Calculated properties

According to r2SCAN, WSiC₂ (P6₃mc, #186) has a softest optical mode frequency at q = 0 (negative if unstable) of 54.50 1/cm.
According to MACE-MPA-0 (machine-learned potential), Sn₂BiTaO₆ (P4/mmm, #123) has a mean atomic volume of 15 Å³ per atom.
At the rSCAN level, Mg3Zn2O5 (Immm) (remark: doubtful: it includes the strain energy of another functional's geometry) shows a ΔH_f of -2.5 eV per atom.
According to SevenNet-0 (machine-learned potential), TaN (P6̄2m, #189) (-3% biaxial strain in the (0001) plane) has a strain energy of 25.80 meV per atom and a mean in-plane stress (negative in compression) of -11.72 GPa.
At the PET-MAD-S 1.6 (machine-learned potential) level, spinel CdIn₂O₄ (Fd3̄m, #227) (+2.4% biaxial strain in the (001) plane) shows a mean atomic volume of 14 Å³ per atom. Experimentally, unstrained CdIn2O4 (Fd-3m) has a volume of 13.75 Å³/atom (diffraction).
At the GW (G0W0@PBE) level, CaMgS₂ (R3̄m, #166) shows a calculated VBM–CBM gap of 4.5 eV.
At the LDA level, SnReTe₄ (P3m1, #156) (remark: doubtful: it includes the strain energy of another functional's geometry) shows a ΔH_f of 0.2 eV per atom.
At the MACE-MPA-0 (machine-learned potential) level, rock-salt TiC (Fm3̄m, #225) (-1% uniaxial strain along [001]) shows a mean atomic volume of 10 Å³ per atom. In experiments on unstrained TiC (Fm-3m), the volume is 10.13 Å³/atom (diffraction).
According to rev-vdW-DF2, MgSnS₃ (R3m, #160) has a ΔH_f of -0.8 eV per atom.
According to SevenNet-0 (machine-learned potential), Pt₃Se₄Te₂ (P3̄m1, #164) (P-3m1 order with 67% unlike pairs) (remark: doubtful: it includes the strain energy of another functional's geometry) has a ΔH_f of -0.4 eV per atom.
At the PBE level, a two-dimensional (2D) nanosheet of HfZrSe₂Te₂ shows a workfunction of 4.8 eV.
According to HSE06@PBE, NaAgTe (Pnma, #62) (at 8 GPa) has a calculated VBM–CBM gap of 1.5 eV.
At the HSE06 level, Mg4Se3S (P-43m) shows a calculated minimum vertical band gap of 3.745 eV.
According to PBEsol, ScYN2 (P4/mmm) (remark: doubtful) has a G_H of 140.5 GPa, an isotropic Young's modulus in the Voigt–Reuss–Hill (VRH) scheme of 336.7 GPa, a single-crystal elastic constant C11 of 371.6 GPa, a single-crystal elastic constant C12 of 93.58 GPa, a single-crystal elastic constant C13 of 90.93 GPa and a single-crystal elastic constant C33 of 381.1 GPa.
According to PBEsol, Sn₂ScTaO₆ (Fm3̄m, #225) (at 5 GPa) has a harmonic mean of the directional hole effective masses of 0.356 m₀.
According to PBE, GaAl₂PAs₂ (Imm2, #44) has a mean atomic volume of 23 Å³ per atom.
According to PET-MAD-S 1.6 (machine-learned potential), Ti2RuFeO6 (R3) (-0.75% uniaxial strain along [11-20]) has a mean atomic volume of 10 Å³ per atom.
According to PBE, Ni2InSb (Fm-3m) (at 4 GPa) has a mean atomic volume of 16 Å³ per atom.
At the LDA level, YAH (YAlO₃) shows a mean atomic volume of 11 Å³ per atom. Experiment gives YAlO3 (P63/mmc) a volume of 12.34 Å³/atom (diffraction).
According to non-SCC DFTB (tight binding), ideal beta-cristobalite SiO₂ (+1% biaxial strain in the (111) plane) has a mean atomic volume of 16 Å³ per atom. When unstrained SiO2 (Fd-3m) is measured, the volume is 15.04 Å³/atom (diffraction).
At the PBEsol level, Sr2InVS6 (Pmm2) (at 2 GPa) shows a unit-cell edge length a of 4.375 Å, a cell parameter along the b axis of 8.194 Å, a cell parameter along the c axis of 6.400 Å, a ρ of 3.860 g/cm^3, an average nearest-neighbour interatomic distance of 2.426 Å and a shortest V–X distance (X in the first shell) of 2.132 Å.
According to PBEsol, Al₄AsSb₃ (R3m, #160) has a mean atomic volume of 28 Å³ per atom.
According to PET-OMAD-S (machine-learned potential), Pt₄GeSi₃ (Pmc2₁, #26) (+2% uniaxial strain along [010]) has a mean atomic volume of 15 Å³ per atom.
At the r2SCAN level, CrMoN₂ (P3̄m1, #164) (remark: doubtful) shows a DOS near E_F (about ±0.4 eV) of 0.395 states/eV per atom, a spin polarisation in the vicinity of the Fermi level of 17.22 % and a largest single-site spin moment (m_max) of 2.252 Bohr magnetons.